r²SCAN run on GaAl2BN4 (I-4), at 8 GPa finished: lattice constant a = 4.186 Å, unit-cell edge length c = 8.296 Å, ρ_calc = 4.352 g cm⁻³, average nearest-neighbor distance = 1.712 Å, minimum distance from Ga to its nearest neighbors = 1.913 Å, distance from Ga to its farthest first-shell neighbor = 1.913 Å
r²SCAN run on B3 beryllium telluride finished: lattice constant a = 5.657 Å, ρ_calc = 5.012 g cm⁻³, average nearest-neighbor distance = 2.450 Å, average distance from Be to its 4 nearest neighbors = 2.450 Å; vs expt.: a = 5.626 Å (sphalerite, 298 K), density 5.09 g/cm³ (zincblende, calculated (X-ray) density)
rVV10 run on trigonal Ti2Sn3S7Se3 (#156) finished: lattice constant a = 3.678 Å, unit-cell edge length c = 29.55 Å, ρ_calc = 4.382 g cm⁻³, average nearest-neighbor distance = 2.581 Å
r²SCAN run on CaMg2CdO4 (Cmmm), +1.5% biaxial strain in the (001) plane finished: lattice constant a = 6.481 Å, b lattice parameter = 9.211 Å, unit-cell edge length c = 3.191 Å, ρ_calc = 4.622 g cm⁻³, average nearest-neighbor distance = 2.272 Å, minimum distance from Mg to its nearest neighbors = 2.274 Å
r²SCAN run on rhombohedral In3Ga2P3Sb2 (#160), uniaxial strain ∥ [1-100]: +1% finished: lattice constant a = 4.254 Å, unit-cell edge length c = 52.34 Å, ρ_calc = 5.015 g cm⁻³, average nearest-neighbor distance = 2.532 Å, minimum distance from P to its nearest neighbors = 2.368 Å, distance from P to its farthest first-shell neighbor = 2.585 Å
r²SCAN+D3(BJ) run on orthorhombic InSbSe3 (#36), uniaxial strain ∥ [100]: -3% finished: lattice constant a = 3.833 Å, b lattice parameter = 20.04 Å, unit-cell edge length c = 6.906 Å, ρ_calc = 5.929 g cm⁻³, average nearest-neighbor distance = 2.707 Å, minimum distance from Se to its nearest neighbors = 2.688 Å; vs expt.: unstrained InSbSe3 (α, orthorhombic): density 6.16 g/cm³
r²SCAN run on gamma-titanium aluminide (#123) finished: lattice constant a = 2.814 Å, unit-cell edge length c = 4.054 Å, ρ_calc = 3.870 g cm⁻³, average nearest-neighbor distance = 2.814 Å, minimum distance from Ti to its nearest neighbors = 2.814 Å, distance from Ti to its farthest first-shell neighbor = 2.841 Å; vs expt.: TiAl (tetragonal P4/mmm): a = 2.826, c = 4.074 Å (phase in multiphase Dy-doped Ti-Al alloy, XRD Rietveld refinement); TiAl (γ, P4/mmm): density 3.7 g/cm³
r²SCAN run on chalcopyrite AgAlS2 (I-42d) finished: lattice constant a = 5.730 Å, unit-cell edge length c = 10.35 Å, ρ_calc = 3.891 g cm⁻³, average nearest-neighbor distance = 2.336 Å, minimum distance from S to its nearest neighbors = 2.259 Å, distance from S to its farthest first-shell neighbor = 2.566 Å; vs expt.: a = 5.707, c = 10.28 Å (chalcopyrite, 298 K), density 3.93 g/cm³ (chalcopyrite, 298 K)
r²SCAN run on triclinic KSnS3 (#2) finished: lattice constant a = 6.640 Å, b lattice parameter = 6.702 Å, unit-cell edge length c = 7.774 Å, ρ_calc = 3.016 g cm⁻³, average nearest-neighbor distance = 2.521 Å, minimum distance from S to its nearest neighbors = 2.096 Å
r²SCAN run on BaHfBi2 (R-3m), +2% biaxial strain in the (0001) plane finished: lattice constant a = 4.546 Å, unit-cell edge length c = 23.46 Å, ρ_calc = 8.705 g cm⁻³, average nearest-neighbor distance = 3.172 Å, minimum distance from Ba to its nearest neighbors = 3.519 Å, distance from Ba to its farthest first-shell neighbor = 3.519 Å
r²SCAN run on trigonal K3LuV2O8 (#164) finished: lattice constant a = 5.865 Å, unit-cell edge length c = 7.487 Å, ρ_calc = 3.888 g cm⁻³, average nearest-neighbor distance = 1.950 Å; vs expt.: a = 5.855, c = 7.578 Å (293 K, diffraction)
r²SCAN run on GaAlN2 (R3m), +1% biaxial strain in the (0001) plane finished: lattice constant a = 3.169 Å, unit-cell edge length c = 15.31 Å, ρ_calc = 4.666 g cm⁻³, average nearest-neighbor distance = 1.910 Å, minimum distance from N to its nearest neighbors = 1.885 Å, distance from N to its farthest first-shell neighbor = 1.964 Å
r²SCAN run on tetragonal ZrIr2Zn (#123), (110) in-plane biaxial strain of +1.5% finished: lattice constant a = 4.181 Å, unit-cell edge length c = 3.618 Å, ρ_calc = 14.21 g cm⁻³, average nearest-neighbor distance = 2.764 Å, minimum distance from Zr to its nearest neighbors = 2.764 Å, distance from Zr to its farthest first-shell neighbor = 2.994 Å
HSE06 run on orthorhombic Cu2SiS3 (#36) finished: lattice constant a = 11.01 Å, b lattice parameter = 6.424 Å, unit-cell edge length c = 6.058 Å, ρ_calc = 3.896 g cm⁻³, average nearest-neighbor distance = 2.175 Å, minimum distance from Si to its nearest neighbors = 2.089 Å; vs expt.: a = 3.684, c = 6.004 Å (high-temperature form, 298 K, on the paper's own axes), density 3.81 g/cm³ (high-temperature form)
r²SCAN run on tetragonal AgCuAl6 (#123) finished: lattice constant a = 5.604 Å, unit-cell edge length c = 3.964 Å, ρ_calc = 4.445 g cm⁻³, average nearest-neighbor distance = 2.753 Å
r²SCAN run on Ba2BiSbO6 (C2/m), +2% uniaxial strain along [100] finished: lattice constant a = 10.68 Å, b lattice parameter = 6.017 Å, unit-cell edge length c = 6.120 Å, ρ_calc = 7.346 g cm⁻³, average nearest-neighbor distance = 2.180 Å, minimum distance from O to its nearest neighbors = 2.002 Å